{"formula": "CoZrN2Cl", "sg": "F222", "xc": "DFT-PBEsol", "a-axis lattice constant [Å]": 5.040, "b-axis lattice constant [Å]": 5.246, "unit cell dimension c [Å]": 11.07, "calculated density [g cm⁻³]": 4.849, "⟨dNN⟩ [Å]": 1.985, "minimum first-shell distance around Co [Å]": 1.779}
{"formula": "ZrTiN2", "sg": "P4/mmm, #123", "xc": "rSCAN", "remark": "doubtful: it includes the strain energy of another functional's geometry", "E − E(P2/m) [meV atom⁻¹]": 22.37}
{"formula": "RbLiTa2O6", "sg": "Amm2, #38", "xc": "HSE06@PBE", "calculated min. direct gap [eV]": 4.669}
{"formula": "WZ indium(III) phosphide", "case": "ε_[0001] = +1.5%, uniaxial", "xc": "revPBE", "V/N [Å^3/atom]": 28, "expt.": "unstrained InP (F-43m): volume = 25.41 Å³/atom (diffraction)"}
{"formula": "germanium monosulfide", "sg": "R3m, #160", "xc": "DFT-PBEsol", "C33 [GPa]": 57.86, "C44 [GPa]": 49.47, "Poisson's ratio (Voigt–Reuss–Hill average)": 0.208, "longitudinal sound velocity vl (polycrystalline) [km s⁻¹]": 4.795, "S-wave velocity of the polycrystalline material [km s⁻¹]": 2.910, "Debye temperature derived from elastic moduli [K]": 352.9}
{"formula": "Zn2SnGeO6", "sg": "R3, #146", "case": "ε_[0001] = +2%, uniaxial", "xc": "rigid-ion Morse (force field)", "V/N [Å^3/atom]": 11}
{"formula": "Li2AgBr3", "sg": "C2/m", "xc": "DFT (r2SCAN)", "calculated E_gap [eV]": 3.2}
{"formula": "NaCl-type cuprous chloride", "xc": "RPBE", "V/N [Å^3/atom]": 18, "expt.": "CuCl (P63mc): volume = 21.25 Å³/atom (diffraction)"}
{"formula": "WSO6", "sg": "P4mm, #99", "xc": "DFT-PBEsol", "remark": "without LO-TO splitting", "highest Γ-point phonon frequency [cm^-1]": 1227}
{"formula": "Pb2NiN2", "sg": "I4/mmm, #139", "case": "at a pressure of 8 GPa", "xc": "rev-vdW-DF2", "N(E) within ~0.2 eV of EF [states/eV per atom]": 0.839}
{"formula": "YAlN2", "sg": "R3m, #160", "xc": "PET-OMat-S (machine-learned potential)", "bulk elastic modulus [GPa]": 127}
{"formula": "potassium hexachlorohafnate", "sg": "Fm-3m, #225", "xc": "DFT-PBEsol", "lowest zone-center optical phonon frequency (negative if imaginary) [cm^-1]": -36.94}
{"formula": "GeTiO3", "sg": "Pm-3m", "xc": "mBJ", "remark": "doubtful", "me* [m0]": 0.77}
{"formula": "half-Heusler ScPtSb", "sg": "F-43m", "xc": "DFT-PBE", "calculated min. direct gap [eV]": 0.926}
{"formula": "MgZn3O4", "sg": "Cm, #8", "case": "ε_biax = +1.5% in the (001) plane", "xc": "DFT-PBEsol", "calculated min. direct gap [eV]": 1.117, "expt.": "Mg0.25Zn0.75O (alloy, wurtzite, P63mc): band gap = 3.8 eV (film, 300 K, optical absorption)"}
{"formula": "IrNi2Si6", "sg": "P-3m1, #164", "xc": "rVV10", "heat of formation [eV atom⁻¹]": -0.3}
{"formula": "InGaP2", "sg": "P3m1, #156", "xc": "DFT (LDA)", "heat of formation [eV atom⁻¹]": -0.3}
{"formula": "MgPb2TeO6", "sg": "Fm-3m, #225", "case": "ε_biax = +1% in the (001) plane", "xc": "HSE06@PBE", "calculated E_gap [eV]": 3.8}
{"formula": "CuSe2NbO7", "sg": "Cmcm, #63", "xc": "MACE-MPA-0+D3(BJ) (machine-learned potential)", "remark": "without LO-TO splitting", "highest Γ-point phonon frequency [cm^-1]": 853}
{"formula": "HfTiGe2O8", "sg": "Pm", "case": "+2.4% uniaxial strain along [010]", "xc": "PW91", "remark": "doubtful", "me* [m0]": 5.36}
{"formula": "YScInN3", "sg": "I4mm, #107", "case": "+4.5% equibiaxial strain in (110), other strain components zero", "xc": "DFT-PBE", "remark": "doubtful", "hole effective mass (harmonic mean over directions) [m0]": 0.329}
{"formula": "germanium oxide", "sg": "I4_1/amd, #141", "case": "lattice parameters set to TiO2 values", "xc": "DFT-PBEsol", "ε(0)": 14, "expt.": "unstrained GeO2 (P42/mnm): static permittivity = 14.5 (single crystal, in the basal plane, infrared reflectance)"}
{"formula": "CoGe2", "sg": "Cmce", "case": "+0.5% uniaxial strain along [010]", "xc": "DFT-PBEsol", "longest Co bond length in the first coordination shell [Å]": 2.511, "⟨ε⊥⟩ [%]": -0.138}
{"formula": "GeSiO4", "sg": "I-4, #82", "xc": "DFT-PBE", "ε(0)": 5}
{"formula": "FeNiF4", "sg": "Cmmm", "xc": "DFT-PBE", "modulus of rigidity (Hill average) [GPa]": 33.13, "Young's modulus E in the Hill approximation [GPa]": 89.78, "maximum atom-resolved spin moment [Bohr magnetons]": 3.426}
{"formula": "GeSiCSn", "sg": "Cm, #8", "case": "at a pressure of 20 GPa", "xc": "AM05", "V/N [Å^3/atom]": 14}
{"formula": "CoMg5O6", "sg": "P3m1, #156", "xc": "DFT-PBEsol", "V/N [Å^3/atom]": 12}
{"formula": "AlBAs2", "sg": "P-6m2, #187", "xc": "rev-vdW-DF2", "remark": "doubtful", "N(E) within ~0.2 eV of EF [states/eV per atom]": 0.063}
{"formula": "Sn5Ge3", "sg": "Cm", "xc": "DFT (r2SCAN)", "heat of formation [eV atom⁻¹]": 0.1}
{"formula": "delafossite PdCoO2", "xc": "DFT-PBEsol", "remark": "doubtful", "N(E) within ~0.2 eV of EF [states/eV per atom]": 0.154, "mean Fermi speed [10⁵ m/s]": 5.387}
{"formula": "MgZnO2", "sg": "I-42d, #122", "case": "ε_biax = -1% in the (100) plane", "xc": "PBE+D3", "V/N [Å^3/atom]": 12}
{"formula": "InGa2AlO6", "sg": "R3, #146", "case": "-4.5% equibiaxial strain in (0001), other strain components zero", "xc": "HSE06@PBE", "calculated E_gap [eV]": 5.2}